{"formula": "Sn3Pb3Si4Ge2", "sg": "No. 8", "xc": "r²SCAN", "atomic volume [Å^3/atom]": 28.8}
{"formula": "3R-TaSe2", "sg": "R3m", "xc": "r²SCAN+D3(BJ)", "atomic volume [Å^3/atom]": 22.1, "expt.": "TaSe2 (P63/mmc): volume = 21.75 Å³/atom (diffraction)"}
{"formula": "Cs2SeF2Br3Cl", "sg": "No. 42", "xc": "GGA-PBEsol", "atomic volume [Å^3/atom]": 30.9}
{"formula": "8H-SiC", "xc": "r²SCAN", "atomic volume [Å^3/atom]": 10.3, "expt.": "volume = 10.34 Å³/atom (8-layer polytype, diffraction)"}
{"formula": "NiRhCu8", "sg": "No. 10", "xc": "r²SCAN", "atomic volume [Å^3/atom]": 11.6}
{"formula": "ε-Bi2O3", "case": "+3% biaxial strain in the (100) plane", "xc": "r²SCAN", "atomic volume [Å^3/atom]": 18.6, "expt.": "unstrained Bi2O3 (Pccn): volume = 17.62 Å³/atom (293 K, diffraction)"}
{"formula": "MgCd3S4", "sg": "P-43m", "case": "-2.4% biaxial strain in the (001) plane", "xc": "rev-vdW-DF2", "atomic volume [Å^3/atom]": 24.4}
{"formula": "BaAgGa3", "sg": "No. 107", "case": "+2.4% biaxial strain in the (001) plane", "xc": "MACE-MPA-0 (machine-learned potential)", "atomic volume [Å^3/atom]": 24.2}
{"formula": "Pd3AgCu2", "sg": "P4/mmm", "xc": "HSE", "atomic volume [Å^3/atom]": 14.5}
{"formula": "CaBePH", "sg": "No. 156", "xc": "LDA", "atomic volume [Å^3/atom]": 12.6}
{"formula": "Sc2SbTe", "sg": "No. 123", "xc": "LDA", "atomic volume [Å^3/atom]": 23.7}
{"formula": "h-BN", "case": "-1.5% uniaxial strain along [1-100]", "xc": "LDA", "atomic volume [Å^3/atom]": 8.7, "expt.": "unstrained BN (P63/mmc): volume = 9.04 Å³/atom (diffraction)"}